Computed values

[DFT (PBEsol)] SiC (P3m1, No. 156), +3% (10-10) biaxial strain: calculated minimum direct energy gap = 2.661 eV; vs observed: unstrained SiC (3C, F-43m): smallest direct gap 6.0 eV (298 K)
[DFT (LDA)] ZrTaN2 (P-6m2, No. 187), -2.25% [11-20] uniaxial strain: D(E) averaged from about 0.2 eV below to about 0.2 eV above E_F = 0.327 states/eV per atom, mean Fermi velocity ⟨v_F⟩ = 4.723 10⁵ m/s, strain energy E_s = 8.639 meV/atom, stress along the uniaxial loading direction (positive for tension) = -11.54 GPa
[HSE06@PBE] InAlSb2 (P3m1, No. 156), shear strain of +3.6% between the [11-20] and [0001] directions: calculated minimum direct energy gap = 1.038 eV
[PET-MAD-S 1.6 (machine-learned potential)] W2SeO9 (P4/mmm): V/N = 13.0 Å³/atom
[DFT (PBE)] Ni2AlSe2 (I4/mmm): ρλ along the c-axis = 11.20 10⁻¹⁶ Ω m²
[PW91] antifluorite Na2Se: Hill-averaged shear modulus G_H = 15.32 GPa, VRH Young's modulus = 37.88 GPa, elastic tensor component C11 = 44.64 GPa, elastic tensor component C12 = 13.54 GPa, elastic tensor component C44 = 15.17 GPa
[GFN1-xTB (tight binding)] wurtzite GaN: elastic tensor component C44 = 42.47 GPa, Hill-averaged Poisson ratio = 0.271, empirical-model Hv = 7.991 GPa, longitudinal wave velocity of the polycrystalline aggregate = 5.600 km s⁻¹, transverse wave speed c_T in a polycrystalline solid = 3.141 km s⁻¹, θ_D from elastic constants = 443.1 K; vs observed: C44 101 GPa (wurtzite), Poisson's ratio 0.18 (single crystal, 298 K), nanoindentation hardness 15.5 GPa (wurtzite, 300 K), longitudinal speed of sound 7.8 km/s (from the single-crystal elastic constants), transverse speed of sound 4.444 km/s (single crystal, average of measured single-crystal elastic constants), Debye temperature 600 K (wurtzite)
[DFT (r2SCAN)] Mg14AgSb (P-6m2, No. 187), -2% [0001] uniaxial strain: a-axis length = 6.297 Å, c = 10.02 Å, crystallographic density D_x = 2.751 g/cm^3, mean distance to the closest neighbouring atom = 3.058 Å, distance from silver to the closest atom in its first coordination shell = 3.032 Å, longest Ag–X distance (X = first-shell neighbor) = 3.148 Å
[PBE+D3(BJ)] MgSn2ZnO4 (P4/nmm, No. 129): V/N = 14.7 Å³/atom
[DFT (PBE)] Mn2Fe2Hg9 (I-43m, No. 217): V/N = 20.1 Å³/atom
[MACE-MPA-0 (machine-learned potential)] Mg2CdZn5O8 (Cm), -0.5% biaxial strain in the (001) plane: strain energy E_s = 0.295 meV/atom, mean biaxial stress (tension positive) = -0.741 GPa
[PET-OMat-S (machine-learned potential)] GaBP2 (P-6m2, No. 187) (remark: doubtful: it includes the strain energy of another functional's geometry): E_f = 0.48 eV per atom
[DFT (PBE)] BaNi2AsSb (I4mm, No. 107), +3% [001] uniaxial strain: V/N = 21.9 Å³/atom
[DFT (LDA)] PI3 (R-3, No. 148), external pressure of 2 GPa: effective mass of electrons = 0.49 mₑ
[rev-vdW-DF2] PbSnS2 (P21/m, No. 11) (remark: doubtful): V/N = 25.6 Å³/atom
[DFT (r2SCAN)] In2Al4NP5 (Cm, No. 8): calculated minimum direct energy gap = 0.313 eV
[vdW-DF-cx] InScO3 (P3m1, No. 156), -2.4% (11-20) biaxial strain: effective mass of electrons = 0.36 mₑ
[DFT (PBE)] Sr3MgPtO6 (R-3c, No. 167), -2.4% [1-100] uniaxial strain (remark: doubtful): effective mass of electrons = 4.83 mₑ
[DFT (PBEsol)] InBe4Au3 (R3) (remark: doubtful: it includes the strain energy of another functional's geometry): E_f = -0.03 eV per atom
[DFT (PBEsol)] cubic perovskite YAlO3 (Pm-3m): lowest zone-center optical phonon frequency (negative if imaginary) = -80.11 cm-1, mean electronic dielectric constant ε_∞ = 4.683, isotropically averaged refractive index n(λ → ∞) = 2.164, birefringence (n_e − n_o) = 0.000; vs observed: YAlO3 (Pnma): size of the birefringence 0.017 (single crystal, at 589 nm); YAlO3 (orthorhombic distorted perovskite (Pbnm), Pnma): electronic permittivity 3.7 (single crystal, along c, 300 K, spectroscopic ellipsometry); YAlO3 (perovskite): refractive index 1.94 (emission peak 347 nm)
[DFT (PBE)] Ge3Si (P3m1, No. 156): E_f = 0.03 eV per atom
[CHGNet 0.3.0 (machine-learned potential)] antifluorite Mg2Sn (Fm-3m, No. 225), external pressure of 1 GPa (remark: without LO-TO splitting): maximum zone-center phonon frequency (no LO-TO splitting) = 185 cm-1; vs observed: Mg2Sn (antifluorite, Fm-3m) at ambient pressure: highest zone-centre phonon 221 cm⁻¹ (ceramic, 300 K, Raman spectroscopy)
[DFT (PBE)] LaYO3 (P-3m1, No. 164), +1.6% (0001) biaxial strain: calculated minimum direct energy gap = 3.904 eV
[mBJ] SnGe4Si7 (Cm, No. 8), +2.25% [010] uniaxial strain: calculated minimum direct energy gap = 0.955 eV
[revPBE+D3(BJ)] MgZn5O6 (P3m1, No. 156): calculated E_g = 1.06 eV
[DFT (PBE)] TaTi3Si4 (Pmmm): D(E) averaged from about 0.2 eV below to about 0.2 eV above E_F = 0.556 states/eV per atom
[DFT (PBE)] TaVSe5 (Pm, No. 6): E_f = -0.43 eV per atom
[SevenNet-0 (machine-learned potential)] CdSnSi2O7 (C2, No. 5): E_f = -2.21 eV per atom
[PET-OMat-S (machine-learned potential)] LiLaVAs2 (Pmmm, No. 47): E_f = -0.69 eV per atom
[DFT (r2SCAN)] Ba2Cu3O4Cl2 (I4/mmm): V/N = 19.5 Å³/atom; vs observed: volume 19.10 Å³/atom (diffraction)
[DFT (PBE)] t-ZrO2, under uniaxial strain of +1% in the [001] direction, other dimensions fixed (remark: doubtful): direction-averaged hole mass m_h (harmonic mean) = 1.311 mₑ
[MS2] ferroelectric LiNbO3 (R3c): calculated E_g = 3.68 eV; vs observed: band gap 4.0 eV (trigonal)